r²SCAN predicts that Tm5Cd3 (P4/mmm) (remark: 4f moments left out; the magnetic order is undecided) has a largest local moment of 0.28 μ_B, a magnetization of 0.00 T, an abs((N_↑ − N_↓)/(N_↑ + N_↓)) at EF of 0.00 % and an energy of the lowest non-ferromagnetic order relative to the ferromagnetic state of -1 meV per magnetic atom.

optB86b-vdW predicts that Ca2La3N4 (C2/m) (remark: the magnetic order is undecided) has a largest local moment of 0.02 μ_B, a magnetization of 0.04 T and an abs((N_↑ − N_↓)/(N_↑ + N_↓)) at EF of 7 %.

r²SCAN gives Fe8Al3 (R-3m) a largest local moment of 2.66 μ_B, a magnetization of 1.70 T, an abs((N_↑ − N_↓)/(N_↑ + N_↓)) at EF of 52 % and an energy of the lowest non-ferromagnetic order relative to the ferromagnetic state of 40 meV per magnetic atom.

r²SCAN predicts that SrCaCoN2 (C2/m) has a largest local moment of 1.63 μ_B, a magnetization of 0.00 T and an energy of the lowest non-ferromagnetic order relative to the ferromagnetic state of -177 meV per magnetic atom.

r²SCAN gives Na5Gd4Si4O16F (I-4) (remark: the magnetic order is undecided) a largest local moment of 6.87 μ_B, a magnetization of 0.00 T and an energy of the lowest non-ferromagnetic order relative to the ferromagnetic state of -1 meV per magnetic atom.

r²SCAN gives Cr3Rh7 (C2/m) a largest local moment of 2.78 μ_B, a magnetization of 0.00 T, an abs((N_↑ − N_↓)/(N_↑ + N_↓)) at EF of 0.00 % and an energy of the lowest non-ferromagnetic order relative to the ferromagnetic state of -77 meV per magnetic atom.

r²SCAN predicts that Sc4Mg3Zn (P4/mmm) (remark: the magnetic order is undecided) has a largest local moment of 0.23 μ_B, a magnetization of 0.00 T, an abs((N_↑ − N_↓)/(N_↑ + N_↓)) at EF of 0.00 % and an energy of the lowest non-ferromagnetic order relative to the ferromagnetic state of -3 meV per magnetic atom.

r²SCAN gives brannerite-type CuV2O6 (C2/m) a largest local moment of 0.66 μ_B, a magnetization of 0.00 T and an energy of the lowest non-ferromagnetic order relative to the ferromagnetic state of -4 meV per magnetic atom. Experimentally, CuV2O6 (triclinic, P-1) has an ordered moment of 0.72 μB (for Cu, 0 K, powder neutron diffraction with NMR extrapolation).

r²SCAN gives CaNi4O6 (Cmcm) a largest local moment of 1.57 μ_B, a magnetization of 0.00 T, an abs((N_↑ − N_↓)/(N_↑ + N_↓)) at EF of 0.00 % and an energy of the lowest non-ferromagnetic order relative to the ferromagnetic state of -28 meV per magnetic atom.

r2SCAN+rVV10 gives SrY2O2 (I4/mmm) (remark: the magnetic order is undecided) a largest local moment of 0.12 μ_B, a magnetization of 0.02 T and an abs((N_↑ − N_↓)/(N_↑ + N_↓)) at EF of 10 %.

r²SCAN gives Ti3Pt2Zn (P-3m1) a largest local moment of 1.12 μ_B, a magnetization of 0.00 T, an abs((N_↑ − N_↓)/(N_↑ + N_↓)) at EF of 0.00 % and an energy of the lowest non-ferromagnetic order relative to the ferromagnetic state of -23 meV per magnetic atom.

r²SCAN predicts that Cu2MnTe3 (Imm2) has a largest local moment of 4.09 μ_B, a magnetization of 0.26 T, an abs((N_↑ − N_↓)/(N_↑ + N_↓)) at EF of 43 % and an energy of the lowest non-ferromagnetic order relative to the ferromagnetic state of 38 meV per magnetic atom.

r²SCAN gives Ti5Al2Sn (Fmmm) (remark: the magnetic order is undecided) a largest local moment of 0.77 μ_B, a magnetization of 0.00 T, an abs((N_↑ − N_↓)/(N_↑ + N_↓)) at EF of 0.00 % and an energy of the lowest non-ferromagnetic order relative to the ferromagnetic state of -10 meV per magnetic atom.

r²SCAN gives Zr2Mn3Ni (R-3m) a largest local moment of 3.23 μ_B, a magnetization of 0.90 T, an abs((N_↑ − N_↓)/(N_↑ + N_↓)) at EF of 14 % and an energy of the lowest non-ferromagnetic order relative to the ferromagnetic state of 37 meV per magnetic atom.

r²SCAN predicts that Co3CuN (Pm-3m) has a largest local moment of 1.57 μ_B, a magnetization of 1.11 T, an abs((N_↑ − N_↓)/(N_↑ + N_↓)) at EF of 50 % and an energy of the lowest non-ferromagnetic order relative to the ferromagnetic state of 78 meV per magnetic atom.

r²SCAN predicts that Fe2Ir (Cmcm) has a largest local moment of 3.21 μ_B, a magnetization of 2.09 T, an abs((N_↑ − N_↓)/(N_↑ + N_↓)) at EF of 31 % and an energy of the lowest non-ferromagnetic order relative to the ferromagnetic state of 76 meV per magnetic atom.

r²SCAN gives orthorhombic SrCuO2 a largest local moment of 0.50 μ_B, a magnetization of 0.00 T and an energy of the lowest non-ferromagnetic order relative to the ferromagnetic state of -87 meV per magnetic atom.

r²SCAN predicts that Fe6Ge5 (C2/m) has a largest local moment of 2.51 μ_B, a magnetization of 1.02 T, an abs((N_↑ − N_↓)/(N_↑ + N_↓)) at EF of 28 % and an energy of the lowest non-ferromagnetic order relative to the ferromagnetic state of 21 meV per magnetic atom.

r2SCAN+U gives BaMnP2O7 (P21/c) a largest local moment of 4.18 μ_B, a magnetization of 0.00 T and an energy of the lowest non-ferromagnetic order relative to the ferromagnetic state of -1 meV per magnetic atom.

r²SCAN gives Bi2MgMnO6 (P21/c) a largest local moment of 2.47 μ_B, a magnetization of 0.00 T and an energy of the lowest non-ferromagnetic order relative to the ferromagnetic state of -9 meV per magnetic atom.

r²SCAN gives NbCo2B (P21/c) a largest local moment of 1.28 μ_B, a magnetization of 0.00 T, an abs((N_↑ − N_↓)/(N_↑ + N_↓)) at EF of 0.00 % and an energy of the lowest non-ferromagnetic order relative to the ferromagnetic state of -27 meV per magnetic atom.

r2SCAN+U+rVV10 predicts that LiMnCl3 (C2/m) has a largest local moment of 4.49 μ_B, a magnetization of 0.00 T and an energy of the lowest non-ferromagnetic order relative to the ferromagnetic state of -1 meV per magnetic atom.

r²SCAN predicts that Ti3Zn3N (Fd-3m) (remark: the magnetic order is undecided) has a largest local moment of 0.19 μ_B, a magnetization of 0.00 T, an abs((N_↑ − N_↓)/(N_↑ + N_↓)) at EF of 0.00 % and an energy of the lowest non-ferromagnetic order relative to the ferromagnetic state of -1 meV per magnetic atom.

r²SCAN predicts that Er2V2O7 (Fd-3m) (remark: 4f moments left out) has a largest local moment of 0.83 μ_B, a magnetization of 0.19 T, an abs((N_↑ − N_↓)/(N_↑ + N_↓)) at EF of 100 % and an energy of the lowest non-ferromagnetic order relative to the ferromagnetic state of 10 meV per magnetic atom.

r²SCAN gives CuMn2O6 (P-31m) a largest local moment of 2.27 μ_B, a magnetization of 0.42 T and an abs((N_↑ − N_↓)/(N_↑ + N_↓)) at EF of 100 %.

r²SCAN gives Rh5Pt4 (I4/mmm) (remark: the magnetic order is undecided) a largest local moment of 0.63 μ_B, a magnetization of 0.35 T, an abs((N_↑ − N_↓)/(N_↑ + N_↓)) at EF of 31 % and an energy of the lowest non-ferromagnetic order relative to the ferromagnetic state of 2 meV per magnetic atom.

r²SCAN gives Fe10GaB3 (Fm-3m) a largest local moment of 2.57 μ_B, a magnetization of 1.82 T, an abs((N_↑ − N_↓)/(N_↑ + N_↓)) at EF of 26 % and an energy of the lowest non-ferromagnetic order relative to the ferromagnetic state of 162 meV per magnetic atom.

r²SCAN predicts that Mn4RuAl5 (P4/m) has a largest local moment of 3.20 μ_B, a magnetization of 0.00 T, an abs((N_↑ − N_↓)/(N_↑ + N_↓)) at EF of 0.00 % and an energy of the lowest non-ferromagnetic order relative to the ferromagnetic state of -15 meV per magnetic atom.

r²SCAN predicts that Ba2NiRuO6 (Fm-3m) has a largest local moment of 1.68 μ_B, a magnetization of 0.36 T, an abs((N_↑ − N_↓)/(N_↑ + N_↓)) at EF of 100 % and an energy of the lowest non-ferromagnetic order relative to the ferromagnetic state of 12 meV per magnetic atom.

r2SCAN+U predicts that MgMo2O4 (Fd-3m) has a largest local moment of 1.75 μ_B, a magnetization of 0.00 T and an energy of the lowest non-ferromagnetic order relative to the ferromagnetic state of -217 meV per magnetic atom.

r²SCAN predicts that NiGa2O4 (Imma) has a largest local moment of 1.63 μ_B, a magnetization of 0.00 T and an energy of the lowest non-ferromagnetic order relative to the ferromagnetic state of -10 meV per magnetic atom.

r²SCAN predicts that CrB-type LaGa (Cmcm) has a largest local moment of 0.03 μ_B, a magnetization of 0.02 T and an abs((N_↑ − N_↓)/(N_↑ + N_↓)) at EF of 42 %.